Simulation summary

r2SCAN gives monoclinic Ca3N2 in C2/m a formation energy of -0.92 eV/atom. Measurements on Ca3N2 (Ia-3) find a formation enthalpy of -429.3 kJ/mol.
r2SCAN gives cubic Ti3Nb3N in Fd-3m a formation energy of -0.35 eV/atom.
r2SCAN+rVV10 predicts that Ca8Mn15SnSb16 in Cm has a formation energy of -0.58 eV/atom.
optB86b-vdW gives ilmenite-type LiAsO3 in R-3 a formation energy of -1.71 eV/atom.
r2SCAN predicts that Pd3S4 in Fd-3m has a formation energy of -0.33 eV/atom.
HSE06+D3 gives triclinic Ag2HgSnTeSe3 in P1 a formation energy of -0.24 eV/atom.
r2SCAN predicts that MgCoGe2 in Cmcm has a formation energy of -0.12 eV/atom.
r2SCAN+rVV10 gives monoclinic Ba6AgIn3 in P21/m a formation energy of -0.40 eV/atom.
r2SCAN predicts that SrMgO2 in Pnma has a formation energy of -2.89 eV/atom.
HSE06+D3 predicts that orthorhombic BaAl2Te4 in Cccm has a formation energy of -1.03 eV/atom.
r2SCAN predicts that rhombohedral Fe2Ni2Ga in R-3m has a formation energy of -0.16 eV/atom.
HSE06+D3 predicts that tetragonal CdZn4Se5 in I-4m2 has a formation energy of -0.80 eV/atom.
r2SCAN gives MoIr2 in Cmcm a formation energy of -0.32 eV/atom.
r2SCAN+rVV10 gives triclinic Hg2CdO2(SO4) in P-1 a formation energy of -1.15 eV/atom.
r2SCAN+rVV10 gives monoclinic Pb2Mn3O8 in C2/m a formation energy of -1.86 eV/atom.
r2SCAN+rVV10 predicts that hexagonal InCl3 in P63/mmc has a formation energy of -1.30 eV/atom. Experiment gives InCl3 (C2/m) a formation enthalpy of -128.4 kcal/mol (298 K).
HSE06+D3 predicts that trigonal HgZnB4C16N16 in P-3m1 has a formation energy of 0.34 eV/atom.
r2SCAN gives triclinic Ca11Sn(O2)6F12 in P1 a formation energy of -3.04 eV/atom.
r2SCAN+rVV10 gives GaAs a formation energy of -0.44 eV/atom. Experiment gives it a formation enthalpy of -17 kcal/mol (298 K).
r2SCAN+rVV10 predicts that orthorhombic CdInSbTe in Pmn21 has a formation energy of -0.35 eV/atom.
r2SCAN predicts that V7Si in I4/mmm has a formation energy of -0.20 eV/atom.
r2SCAN predicts that tetragonal scheelite BiVO4 has a formation energy of -2.12 eV/atom.
r2SCAN+rVV10 gives HgCdTeS in I212121 a formation energy of -0.40 eV/atom.
r2SCAN+rVV10 predicts that tetragonal Mg3HgTe4 in I-42m has a formation energy of -0.80 eV/atom.
HSEsol gives triclinic Ca2V2O7 in P-1 a formation energy of -2.92 eV/atom. In the lab, it shows a formation enthalpy of -3083 kJ/mol, or -2.905 eV/atom (298 K, Kubaschewski's thermochemical tables).
r2SCAN predicts that hexagonal SrMg2Cu9 in P63/mmc has a formation energy of -0.08 eV/atom.
r2SCAN predicts that trigonal V4Ga2CN in P-3m1 has a formation energy of -0.72 eV/atom.
r2SCAN gives trigonal Hf3BN2 in P-3m1 a formation energy of -1.51 eV/atom.
r2SCAN predicts that hexagonal Zr2TcFe3 in P63/mmc has a formation energy of -0.22 eV/atom.
r2SCAN gives orthorhombic YZr4N6 in Cmcm a formation energy of -1.92 eV/atom.
r2SCAN+D4 predicts that rhombohedral BiSc2I2 in R-3m has a formation energy of -1.15 eV/atom.
r2SCAN+rVV10 gives triclinic AgHg3Cl8 in P-1 a formation energy of -0.76 eV/atom.